DFT results

B1 hafnium(III) nitride by optB88-vdW -> N(E) within ~0.2 eV of EF 0.310 states/eV per atom, mean magnitude of the group velocity on the Fermi surface 10.77 10⁵ m/s, Hill-averaged shear modulus GH 154.1 GPa, Young's modulus E in the Hill approximation 388.8 GPa, C11 594.9 GPa, C12 110.4 GPa; vs lab value: shear modulus 202 GPa (cubic), Young's modulus 411 GPa (rock salt), C11 679 GPa (rock salt), C12 119 GPa (295 K, neutron scattering)
Ni6GaAl (P4/mmm), at 4.5 GPa by PBEsol (remark: doubtful: the average over energy may be far from the value at the Fermi level itself, and can even change the other way) -> N(E) within ~0.2 eV of EF 0.899 states/eV per atom
rhombohedral ReSSe (R3m, #160) by SCAN -> N(E) within ~0.2 eV of EF 0.633 states/eV per atom, mean magnitude of the group velocity on the Fermi surface 3.842 10⁵ m/s
orthorhombic aluminium antimonide (AlSb) (Pmmn, #59), +0.8% biaxial strain in the (100) plane by WC -> N(E) within ~0.2 eV of EF 0.502 states/eV per atom, mean magnitude of the group velocity on the Fermi surface 7.286 10⁵ m/s